First-principles data

Q: What does r²SCAN give for orthorhombic Co2 Ni1 Si5 V1 (space group Imm2, #44)?
A: The density of states N(E) averaged over approximately EF ± 0.2 eV is 0.261 states/eV per atom.

Task: estimate the PBEsol result for a neutral missing tin atom in tetragonal Ga1 In9 Sn2 (space group P4/mmm, #123) (24 atoms per supercell, pure elements as reference).
Answer: E_form 0.49 eV

Task: estimate the r2SCAN+SOC result for monoclinic Al1 Sn5 Zr10 (space group C2/m, #12) (close dopant pair).
Answer: density of states N(E) averaged over approximately EF ± 0.4 eV 0.569 states/eV per atom

Q: What does rev-vdW-DF2 give for the (001) surface plane of monoclinic As4 Fe1 (space group C2/m, #12) (4.6 Å slab)?
A: The net spin moment is 0.19 μB per atom.

Q: What does PBEsol give for the (100) surface plane of orthorhombic Hf1 Ni2 Si2 Ti1 (space group Pmn2_1, #31) (5.5 Å slab)?
A: The surface energy per unit area is 2.72 J m-2.

When CdGa2O4 (Fd-3m) is measured, the band gap is 3.5 eV (powder, diffuse reflectance).
Q: What does PBEsol give for CdGa2O4 (space group P-42m)?
A: The calculated largest spacing between adjacent energy levels near the Fermi level is 1.443 eV and the calculated energy of the lowest unoccupied state relative to the highest occupied state is 1.443 eV.

Task: estimate the r²SCAN result for the (001) surface plane of tetragonal Al1 Pd8 (space group I4/mmm, #139) (7.7 Å slab).
Answer: workfunction 4.95 eV

Q: What does SevenNet-l3i5 (machine-learned potential) give for orthorhombic Al2 Ga1 P3 (space group Cmc2_1, #36)?
A: The atomic volume is 20.8 Å3/atom.

Q: What does HSE06 give for magnesium on the titanium site in Ti2InN MAX phase (1 out of 16)?
A: The substitution energy is 1.47 eV.

Task: estimate the HISS result for a film with its surfaces parallel to the (001) planes of Ge1 Mn1 Y1 (about 14 Å thick, orientation given in the ordered crystal's axes, with magnesium in place of the outermost yttrium) (remark: doubtful).
Answer: workfunction 3.47 eV

Q: What does v2-sregTM give for Sc3ZrPd2 (space group P4/mmm)?
A: The density of states N(E) averaged over approximately EF ± 0.2 eV is 0.952 states/eV per atom.

Task: estimate the HSE12s result for rhombohedral F6 Ni1 Rh1 (space group R-3, #148).
Answer: maximum site-projected spin moment 1.831 μB

Q: What does GW (G₀W₀@PBE) give for a film with its surfaces parallel to the (010) planes of K1 Li2 Sb1 (about 14 Å thick, orientation given in the ordered crystal's axes, with sodium in place of the outermost lithium)?
A: The calculated minimum direct energy gap is 1.336 eV.

Q: What does r2SCAN+D3(BJ)-ATM give for monoclinic Fr1 Te2 V1 (space group C2/c, #15) (remark: doubtful: it includes the strain energy of another functional's geometry)?
A: The heat of formation is -0.79 eV per atom.

Task: estimate the LDA result for the (10-10) surface of LiC6 (space group P6/mmm) (11.2 Å film) (remark: doubtful: it includes the strain energy of another functional's geometry).
Answer: surface energy per unit area 4.24 J m-2

Task: estimate the r²SCAN result for Co3Ni3Cu4 (space group P3m1).
Answer: density of states N(E) averaged over approximately EF ± 0.4 eV 0.709 states/eV per atom and maximum site-projected spin moment 1.980 μB